Calculated properties

[r²SCAN] Ag2SiO3 (space group Aem2): ion-clamped dielectric constant (r²SCAN) = 3.97
[r²SCAN+U] ScTi₃O₆ (space group C2/m): ΔHf = -3.3 eV per atom
[r²SCAN] EuPtTiTe₅ (space group P2₁/m) (remark: the magnetic order is undecided): total magnetic moment per atom = 0.9 μB/atom
[r²SCANh] InVO₄ (space group Pnma): ΔHf = -2.2 eV per atom
[r²SCAN] V12Ni3Ga4N4S (space group R3), (10-10) surface, no spin: γ_surf = 2.4 J m-2
[r²SCAN+U] Fe₂O₃ (space group Cmc2₁): maximum on-site magnetic moment = 3.63 μB, magnetic polarization J = 0.00 T, energy by which FM order is favored over the best competing order = -334 meV per magnetic atom [measured: Fe2O3 (R-3c): ordered moment = 4.6 μB (for Fe); Fe2O3 (maghemite (γ)): saturation magnetisation = 0.511 T (297 K)]
[r²SCAN] WFe3 (space group Cmcm): elastic shear modulus = 103 GPa, E-modulus = 262 GPa
[r²SCAN+rVV10] PtSnO (space group R32): total magnetic moment per atom = 0.0 μB/atom
[HSE] B₃P₃N₈ (space group Cc): volume per atom = 8 Å^3/atom
[r²SCAN] CaFe2Si2 (space group I4/mmm), (103) surface: γ_surf = 1.3 J m-2
[the relaxation of a second structure type (r²SCAN)] zinc-blende CoO: change in DFT band gap on transformation to the rock-salt structure = 0.21 eV, volume difference of the rock-salt polymorph relative to the original structure = -17.0 %
[r²SCAN] Nd₂CuAlO₆ (space group P2₁/c): bulk elastic modulus = 174 GPa